First-principles data

Task: estimate the PBEsol result for MnCo3 (space group P4/mmm).
Answer: cell volume per atom 11.0 Å³/atom

Task: estimate the LDA result for CsHBr2 (space group I4/mcm).
Answer: cell volume per atom 30.8 Å³/atom

Q: What does PET-MAD-S 1.6 (machine-learned potential) give for ordered Ga0.8Al0.2Sb (space group Cm) (-1.6% biaxial strain in the (11-20) plane)?
A: The cell volume per atom is 28.4 Å³/atom.

Q: What does r2SCAN+rVV10 give for WTiMo2Te8 (space group Imm2) (-1.2% uniaxial strain along [010])?
A: The cell volume per atom is 25.9 Å³/atom.

Task: estimate the r2SCAN+rVV10 result for Si2H2Cl4 (space group P21/c) (at 2 GPa).
Answer: cell volume per atom 19.5 Å³/atom

In the lab, unstrained BaB2O4 (R3c) shows a volume of 13.92 Å³/atom (323 K, diffraction).
Task: estimate the r2SCAN result for BaB2O4 (space group R3c) (+2% uniaxial strain along [0001]).
Answer: cell volume per atom 14.0 Å³/atom

Q: What does r2SCAN give for ordered PbSe0.5Te0.5 (space group Fd-3m)?
A: The cell volume per atom is 32.1 Å³/atom.

Task: estimate the r2SCAN result for TiIrSi (space group Pnma) (-1% uniaxial strain along [001]).
Answer: cell volume per atom 14.5 Å³/atom

Q: What does rev-vdW-DF2 give for Hf2NbSe3Te3 (space group P3m1) (-2% biaxial strain in the (0001) plane)?
A: The cell volume per atom is 25.2 Å³/atom.

Task: estimate the PBEsol result for Au2GaSn2 (space group Cmc21).
Answer: cell volume per atom 23.7 Å³/atom

Q: What does GFN1-xTB (tight binding) give for ordered Si0.5Ge0.1Sn0.4 (space group R3m) (+1% biaxial strain in the (10-10) plane)?
A: The cell volume per atom is 26.7 Å³/atom.

Q: What does r2SCAN+D3(BJ) give for CS2 (space group P42/mnm)?
A: The cell volume per atom is 26.9 Å³/atom.

Task: estimate the HSE06 result for HfAgCuAl (space group F-43m).
Answer: cell volume per atom 16.3 Å³/atom

Q: What does PBEsol give for MgSnP2O8 (space group C2/m)?
A: The cell volume per atom is 11.5 Å³/atom.

Q: What does r2SCAN give for Sn3P4 (space group P-43m) (+1.6% biaxial strain in the (111) plane)?
A: The cell volume per atom is 25.9 Å³/atom.

Task: estimate the PBEsol result for Sr4CdS5 (space group I4/m).
Answer: cell volume per atom 25.3 Å³/atom